Rb2Sc2B2TeO10 (P21/c) was studied in G0W0 with spin-orbit coupling, where its calculated band gap equals 5.74 eV. Within HSE, Ca2Al2Sn2O9 (Pbcn) is found to have a calculated band gap of 4.84 eV. ZrSnO4 (P2/c) was studied in r²SCAN+rVV10, where its calculated band gap equals 4.15 eV. Within HSE, SnGeS3 (P21/c) is found to have a calculated band gap of 2.17 eV. Experiment gives it a band gap of 2.23 eV. Within HSE, Hf(CN2)2 (Pbcn) is found to have a calculated band gap of 3.79 eV. Within r²SCAN+rVV10, Bi2W2O9 (Pbcn) is found to have a calculated band gap of 2.71 eV. Experimentally, Bi2W2O9 (aurivillius-like) has a band gap of 3.0 eV. Within r²SCAN+rVV10, InSiAs (Imm2) is found to have a calculated band gap of 0.82 eV. Within r²SCAN, V4Pt2CN (P-3m1) is found to have a calculated band gap of 0.00 eV. Within HSE, ordered Hg0.25Zn0.75Se (Pmn21) is found to have a calculated band gap of 1.70 eV. Within HSE, YAgO2 (P63/mmc) is found to have a calculated band gap of 3.85 eV. Gd11BiAl20O48 (F222) was studied in HSE, where its calculated band gap equals 5.09 eV. Within HSE, LaSbTe (P4/nmm) is found to have a calculated band gap of 0.00 eV.